Task: estimate the PBEsol result for P_O (site 3 of 3) in Mn2 Na14 O9 (P-3) (1 in every 9 substituted).
Answer: a 6.808 angstrom, cell length c 9.642 angstrom, mean dopant-site bond length (CN = 8) 2.698 angstrom and ΔV/V (per-atom volumes) 9.006 %

Task: estimate the PBE result for Al3 Co1 Ir1 Pt1 (P4mm).
Answer: near-Fermi-level density of states (DOS, window half-width ≈ 0.2 eV) 0.374 states/eV per atom

Task: estimate the PBE result for a film with its surfaces parallel to the (11-20) planes of rhodium metal (around 8 angstroms thick, outermost rhodium swapped out for cobalt).
Answer: net spin moment 1.1 μB per atom

Q: What does TPSS give for Ti1 W12 Zr1 (Cmmm) (remark: doubtful: it includes the strain energy of another functional's geometry)?
A: The formation energy from the elements is 0.0 eV per atom.

Task: estimate the PET-OMAD-S+D3(BJ) (machine-learned potential) result for In4TeSeS2 (Cm).
Answer: lowest zone-center optical phonon frequency (negative if imaginary) 31.22 cm⁻¹

Q: What does MACE-MPA-0 (machine-learned potential) give for neutral V_Al in Al2 In1 N6 Y3 (P31m) (36-atom cell, chemical potentials of the pure elements)?
A: The formation enthalpy is 6.2 eV.

Task: estimate the rev-vdW-DF2 result for a sheet of In2SbCl (P-6m2) (1 layer).
Answer: mh* (harmonic average over directions) 2.202 m_e

Task: estimate the PBE result for W2Mo (Fmmm).
Answer: near-Fermi-level density of states (DOS, window half-width ≈ 0.2 eV) 0.513 states/eV per atom and average electron speed at the Fermi level 7.445 10⁵ m/s

Task: estimate the SCAN result for a (111)-oriented surface of silicon (6.3 Å layer with hydrogen surface passivation).
Answer: electron affinity (EA) 3.4 eV

Q: What does PBE give for a (10-10)-oriented surface of ruthenium metal (4.7 Å thick layer)?
A: The near-Fermi-level density of states (DOS, window half-width ≈ 0.2 eV) is 1.438 states/eV per atom.

Q: What does r2SCAN+D4 give for Cd1 Mg1 O2 (P4/mmm)?
A: The calculated band gap Eg is 1.0 eV.

Task: estimate the PBEsol result for C_N (site 3 of 4) in Al2 N4 Nb1 O2 Ta1 (P1) (1 in every 12 substituted).
Answer: a 5.430 angstrom, b 5.816 angstrom, cell length c 5.823 angstrom, mean dopant-site bond length (CN = 3) 2.022 angstrom and ΔV/V (per-atom volumes) 1.144 %

Q: What does r2SCAN+rVV10 give for Al_Ge in Bi1 Ge1 Sb1 Te4 (R3m) (1 in every 4 substituted)?
A: The calculated highest occupied to lowest unoccupied eigenvalue gap is 0.000 eV.

Q: What does PBEsol give for Hf1 Si2 Ti1 (Pmn2₁)?
A: The near-Fermi-level density of states (DOS, window half-width ≈ 0.4 eV) is 0.348 states/eV per atom.

Q: What does PBEsol give for Br3 Cs1 Sc1 (Pm-3m)?
A: The volume per atom is 31 A^3/atom.

Q: What does vdW-DF2 give for a (001)-oriented surface of selenium monosulfide (P4/mmm) (8.2 Å thick layer)?
A: The workfunction is 5.3 eV.

Q: What does PBEsol give for a neutral P vacancy in wurtzite AlP (P63mc) (36-atom cell) (remark: doubtful)?
A: The net μ_spin per cell is 0.250 μ_B and the maximum site-projected spin moment is 0.015 μ_B.

Task: estimate the PBEsol result for Ga1 P1 Ta1 (P-62m).
Answer: formation energy from the elements -0.3 eV per atom

Task: estimate the LDA result for a (100)-oriented surface of C1 N1 Ti4 (I-4m2) (8.3 Å thick layer).
Answer: near-Fermi-level density of states (DOS, window half-width ≈ 0.2 eV) 0.562 states/eV per atom

Q: What does PBEsol give for Si substituting for Ge in IrPdGe (P4/nmm) (1 in 8)?
A: The near-Fermi-level density of states (DOS, window half-width ≈ 0.4 eV) is 0.679 states/eV per atom.

Task: estimate the HSE06@PBE result for a freestanding sheet of gallium(II) sulfide (R-3m) (1-layer-thick film).
Answer: calculated min. direct gap 3.443 eV
Experimentally, GaS (3-layer polytype, R-3m) has a band gap of 2.55 eV (film, room-temperature photoluminescence).

Q: What does PET-OMat-S+D3(BJ) (machine-learned potential) give for a (11-20)-oriented surface of Cd2 Mg1 Te5 Zn2 (R3m) (6.7 Å thick layer)?
A: The surface energy σ is 0.4 J/m².

Task: estimate the PBE+D3 result for a sheet of Sn3S2Se3Te.
Answer: electron affinity (EA) 5.3 eV

Q: What does PBE give for As1 Ga1 In1 N1 (R3m) (remark: doubtful)?
A: The average electron speed at the Fermi level is 3.675 10⁵ m/s.

Task: estimate the MACE-MPA-0 (machine-learned potential) result for As3 Ga3 In1 Sb1 (Cm).
Answer: volume per atom 27 A^3/atom

Task: estimate the PBEsol result for a film with its surfaces parallel to the (0001) planes of zinc (around 7 angstroms thick, outermost zinc swapped out for gallium).
Answer: workfunction 3.8 eV

Q: What does LDA give for neutral Ni_Mg in Ca1 Mg1 Ni4 (F-43m) (24-atom cell, chemical potentials of the pure elements) (remark: doubtful: it includes the strain energy of another functional's geometry)?
A: The formation enthalpy is 1.7 eV.

Q: What does vdW-DF-C09 give for a (100)-oriented surface of nickel monoaluminide (C2/m) (21.4 Å thick layer)?
A: The near-Fermi-level density of states (DOS, window half-width ≈ 0.2 eV) is 0.565 states/eV per atom.

Q: What does PBE give for Re2Cr (P-3m1) (remark: doubtful)?
A: The average electron speed at the Fermi level is 4.262 10⁵ m/s.

Task: estimate the PBE+D3(BJ) result for a freestanding sheet of Cd1 O6 Sn5 (Pm) (thickness of 2 layers) (remark: doubtful).
Answer: electron affinity (EA) 3.4 eV

Task: estimate the r2SCAN+D4 result for Al2 Ga2 O8 Si1 (C2/m).
Answer: volume per atom 10 A^3/atom

Task: estimate the PBE result for a (010)-oriented surface of Ag1 Te1 Tl1 (Pnma) (4.9 Å thick layer).
Answer: electron affinity (EA) 3.2 eV